Computed values

When ScPb₂NbO₆ (scandium lead niobium oxide) (space group Amm2) is calculated with PBE0, the calculated smallest direct gap is 4.474 eV. Measurements on ScPb2NbO6 (alloy, Pm-3m) find a band gap of 3.2 eV (optical absorption edge).

We ran GW (G0W0@PBE) on ordered Si₀.₅Ge₀.₅ (space group Pmma) (+1.2% biaxial strain in the (100) plane) and found that its calculated smallest direct gap is 0.994 eV.

When Mg₃Zn₂CdS₃Se₃ (space group P31m) (+1.2% uniaxial strain along [0001]) is calculated with HSE06@PBE, the calculated smallest direct gap is 2.772 eV.

When ordered Mg₀.₅Zn₀.₅O (space group P3m1) (+2.4% biaxial strain in the (0001) plane) is calculated with PBE, the calculated smallest direct gap is 1.691 eV. When Mg0.5Zn0.5O (alloy, P63mc) is measured, the band gap is 4.5 eV (film).

When HfSSe (space group P3m1) (+0.5% biaxial strain in the (0001) plane) is calculated with B3PW91, the calculated smallest direct gap is 2.827 eV.

We ran HSE06@PBE on MgSiO₃ (space group Cm) (at 5 GPa) and found that its calculated smallest direct gap is 3.989 eV. Experiment gives MgSiO3 (enstatite, Pbca) at ambient pressure a band gap of 8.8 eV (300 K, normal-incidence specular reflectance).

When ordered Sc₀.₅In₀.₅N (space group R3̄m) is calculated with WC, the calculated smallest direct gap is 2.726 eV.

When InBiFe₂O₆ (indium bismuth iron oxide) (space group R3) is calculated with HSE06, the calculated smallest direct gap is 2.763 eV and the largest on-site spin moment is 4.148 μ_B.

When C (space group Fd3̄m) (+2% biaxial strain in the (001) plane, other dimensions held) is calculated with LDA, the calculated smallest direct gap is 5.178 eV. Experimentally, unstrained C (diamond, Fd-3m) has a smallest direct gap of 7.35 eV.

We ran HSEsol on TaVO₅ (tantalum vanadium oxide) (space group P2/m) and found that its calculated smallest direct gap is 2.592 eV.

We ran LDA on Ga₃AlP₂As₂ (space group Pm) (-0.8% biaxial strain in the (001) plane) and found that its calculated smallest direct gap is 1.239 eV.

We ran PBE on Li2AgAlN2 (space group Pmn21) (at 3 GPa) and found that its calculated smallest direct gap is 0.423 eV.